- monoclinic In5GaAs6 in Cm, monoclinic: PBE Voigt–Reuss–Hill shear modulus 26.60 GPa, VRH-averaged elastic modulus E 67.83 GPa, Poisson's ratio (Voigt–Reuss–Hill average) 0.275, empirical-model Hv 4.017 GPa, longitudinal sound speed in the polycrystalline material 4.024 km s⁻¹, shear sound speed (polycrystalline) 2.242 km s⁻¹
- (0 0 1) monoclinic ordered Zr0.5Ti0.5O2 surface in P21, monoclinic, slab thickness = 5.1 Å: r2SCAN specific surface energy 2.44 J m⁻²
- monoclinic ordered Zr0.5Ti0.5N in P2/m, monoclinic, B_N (next to 2 Ti and 4 Zr), 1 out of 16: SevenNet-l3i5 (machine-learned potential) energy of substitution 1.86 eV
- (0001) hexagonal Ti3Pb surface in P63/mmc, hexagonal, slab thickness = 9.5 Å: SevenNet-0 (machine-learned potential) specific surface energy 1.14 J m⁻²
- (1 0 0) orthorhombic tellurium surface in Cmmm, orthorhombic, slab thickness = 4.5 Å: PBEsol specific surface energy 0.48 J m⁻²
- rhombohedral Li2NbBiO6 in R-3, rhombohedral: PBE harmonic average of the effective mass of holes over crystal directions 2.038 m0
- trigonal Sr3Zn6SbAs5 in P31m, trigonal: PET-OMAD-S (machine-learned potential) Voigt–Reuss–Hill shear modulus 30.82 GPa, VRH-averaged elastic modulus E 78.17 GPa, maximum phonon frequency at Γ (simulation cell) 209.7 cm-1, excess enthalpy over a mechanical mixture of P-3m1 SrZn2Sb2 and P-3m1 SrZn2As2 7.446 meV/atom, Poisson's ratio (Voigt–Reuss–Hill average) 0.268, longitudinal sound speed in the polycrystalline material 4.152 km s⁻¹
- monoclinic Mo3ReS4Se4 in Pm, monoclinic: r²SCAN+rVV10 N(E) within ~0.4 eV of EF 0.231 states/eV per atom
- (11-20) rhombohedral BeSnAs2 surface in R3m, rhombohedral, slab thickness = 5.9 Å: PET-OMat-S (machine-learned potential) specific surface energy 0.61 J m⁻²
- monoclinic Hf3Ti3O in Cm, monoclinic, Zr_Hf (site 2 of 2), Zr doping level: 8.33%: LDA N(E) within ~0.4 eV of EF 0.890 states/eV per atom
- (11-20) wurtzite zinc sulfide surface, slab thickness = 7.6 Å: PBE+D4 EA 3.38 eV; vs expt.: ZnS (phase not stated): electron affinity 3.9 eV (300 K)
- (1 0 0) ε-tricopper antimonide surface, slab thickness = 8.6 Å: PBE specific surface energy 0.73 J m⁻²
- chromium dioxide, (001) thin film, thickness ≈ 7 Å, Se substituted for the outermost O: WC N(E) within ~0.2 eV of EF 0.501 states/eV per atom, spin polarization around the Fermi energy 81.91 %, maximum atom-resolved spin moment 2.039 μB
- rhombohedral ordered InP0.5Sb0.5 in R3m, rhombohedral, neutral P_i, 28 atoms per supercell: PBEsol largest host-atom relaxation distance 1.638 angstrom
- monoclinic In9Al2GaAs12 in Cm, monoclinic: r2SCAN theoretical E_gap 0.15 eV
- monoclinic ordered WS0.25Se1.75 in Pm, monoclinic, neutral Vac_W (site 2 of 4), 24 atoms per supercell: rVV10 theoretical energy gap between occupied and unoccupied states 0.119 eV
- AgBiPCl in R3m: PBEsol+D3 bulk modulus B 65 GPa
- tetragonal ordered In0.2Al0.8 in I4/mmm, tetragonal: PET-OMat-S (machine-learned potential) lowest zone-center optical phonon frequency (negative if imaginary) 32.49 cm-1
- monoclinic TaSn2S3Se3 in Cm, monoclinic: LDA N(E) within ~0.2 eV of EF 0.225 states/eV per atom
- TiW in P21/m, (001) surface, 20.5 Å film: r2SCAN specific surface energy 2.49 J m⁻²
- WRuO4, (100) film, about 10 Å thick ({110} on the underlying tetragonal axes), with Se for the outermost O: HSE06 maximum atom-resolved spin moment 0.790 μB
- ordered BiSbTe0.5Se2.5, 2D form: revPBE+D3(BJ) (remark: doubtful: it includes the strain energy of another functional's geometry) mixing energy relative to isostructural BiSbTe3 and BiSbSe3 sheets 20.44 meV/atom
- rhombohedral Al4C3 in R-3m, (10-11) surface, 14.4 Å film: PBE EA 2.90 eV
- monoclinic PdTaNbS6 in Cm, monoclinic, neutral Pd_i, 27-atom host supercell, chemical potentials taken from the elemental phases: PET-OMAD-S (machine-learned potential) (remark: doubtful: it includes the strain energy of another functional's geometry) defect formation energy -0.45 eV
- (11-20) rhombohedral TaSiC2 surface in R3m, rhombohedral, slab thickness = 4.8 Å: r2SCAN specific surface energy 2.04 J m⁻²
- (1 0 0) tetragonal HfCoNiSi2 surface in I-4m2, tetragonal, slab thickness = 7.4 Å: PBEsol (remark: doubtful: the cells may differ in a second way, such as a distortion that only some of them made, so their differences needn't come from the stated change) work function φ 4.50 eV
- silicon phosphide, neutral Vac_P (site 2 of 3) in a sheet, 36 atoms per supercell: PBE+D3(BJ) (remark: doubtful) work function φ 5.48 eV
- (0 1 0) orthorhombic IrPtSi2 surface in Pmc21, orthorhombic, slab thickness = 12.2 Å: PBE specific surface energy 2.08 J m⁻²
- tetragonal CaPbTi2O6 in P4mm, tetragonal, Al_Pb, 1 out of 4: PBE lattice constant a 3.799 angstrom, lattice constant c 9.373 angstrom, average distance from the dopant site to its 8 nearest neighbors 2.359 angstrom, ΔV/V (per-atom volumes) 1.222 %
- orthorhombic MgTi2O4 in Cmcm, orthorhombic: MACE-MPA-0 (machine-learned potential) ΔEf -2.95 eV/atom
- α-LiFeO2-type lithium indium oxide, (001) biaxial strain, ε∥ = +1.2%: HSE06@PBE theoretical largest eigenvalue gap in the neighborhood of the Fermi level 3.353 eV, theoretical energy gap between occupied and unoccupied states 3.353 eV; vs expt.: unstrained LiInO2 (tetragonal, I41/amd): band gap 4.0 eV (powder, UV-vis diffuse reflectance)
- ordered SbSBr0.5I0.5, Se_I in a sheet, Se doping level: 25%: PBEsol total spin magnetic moment of the cell 1 μB, maximum atom-resolved spin moment 0.177 μB